Computed values

formula & space group & theory & average volume per atom [Å³/atom] & measured \\
\hline
Y$_{8}$GeAs$_{4}$S$_{3}$ & R$\bar{3}$m & r2SCAN meta-GGA & 23.5 & - \\
La2Co3RuGe4 & P-4m2 & r2SCAN meta-GGA & 17.7 & - \\
Y$_{2}$Zr$_{3}$Zn$_{2}$ & R3m & r2SCAN meta-GGA & 22.9 & - \\
Hf$_{2}$MnCu & Fm$\bar{3}$m & r2SCAN meta-GGA & 16.1 & - \\
WFe2P12 & Pbcn & r2SCAN meta-GGA & 14.4 & - \\
Y4GaAsS2 & P2/m & r2SCAN meta-GGA & 23.3 & - \\
MgTi$_{2}$C & P6$_{3}$/mmc & r2SCAN meta-GGA & 15.5 & - \\
Ti$_{2}$RuGa$_{3}$ & P6$_{3}$/mmc & r2SCAN meta-GGA & 15.1 & - \\
Cs$_{4}$Mn$_{3}$Cl$_{10}$ & I4/mmm & r2SCAN+U+rVV10 & 28.4 & - \\
Sr$_{4}$Ag$_{3}$Ge & Pmm2 & r2SCAN meta-GGA & 31.2 & - \\
Pd$_{3}$Au$_{3}$Zn$_{2}$ & P$\bar{6}$2m & r2SCAN meta-GGA & 15.6 & - \\
LiLaMo$_{2}$O$_{8}$ & I$\bar{4}$ & r2SCAN meta-GGA & 13.4 & - \\
BaRuZn3 & Imma & r2SCAN meta-GGA & 22.2 & - \\
CsYMnS$_{3}$ & Cmcm & r2SCAN+rVV10 & 27.2 & - \\
KLi$_{3}$SiS$_{4}$ & P$\bar{1}$ & r2SCAN meta-GGA & 20.7 & - \\
C$_{4}$H$_{6}$N$_{4}$O & P2$_{1}$/c & r2SCAN+rVV10 & 8.1 & volume = 8.48 Å³/atom (173 K, diffraction) \\
La$_{2}$Rh$_{3}$ & Fdd2 & r2SCAN meta-GGA & 21.4 & - \\
Ac(OH)3 & P63/m & r2SCAN meta-GGA & 11.3 & - \\
PmCuPBr & R$\bar{3}$m & r2SCAN+rVV10 & 22.9 & - \\
ordered BaIn$_{0.5}$Ga$_{0.5}$ & Amm2 & r2SCAN meta-GGA & 37.7 & - \\
ordered Ba$_{0.5}$Sr$_{0.5}$Ag & Fm$\bar{3}$m & r2SCAN meta-GGA & 31.9 & - \\
BaGaN & Cmcm & r2SCAN meta-GGA & 22.7 & - \\
Cu$_{2}$CoF$_{9}$ & C2/m & r2SCAN+U & 13.2 & - \\
K$_{2}$MgBr$_{2}$Cl$_{2}$ & I4/mmm & r2SCAN+rVV10 & 28.2 & - \\
SrLaIn$_{2}$ & P2$_{1}$/m & r2SCAN meta-GGA & 34.7 & - \\
FeCoNiZn & F$\bar{4}$3m & r2SCAN meta-GGA & 11.5 & - \\
Ca$_{13}$In$_{6}$F$_{43}$ & R3 & r2SCAN meta-GGA & 12.3 & - \\
Sc$_{6}$C$_{3}$As & P2$_{1}$/m & r2SCAN meta-GGA & 15.9 & - \\
Cs$_{2}$MgZn$_{2}$Se$_{4}$ & C2/m & r2SCAN+rVV10 & 27.6 & - \\
Ba$_{2}$UN$_{3}$ & Cmme & r2SCAN meta-GGA & 21.3 & - \\
Na2PuTe3 & C2/m & r2SCAN+rVV10 & 31.7 & - \\
MgHf$_{2}$Rh$_{2}$ & P4/mbm & r2SCAN meta-GGA & 18.4 & - \\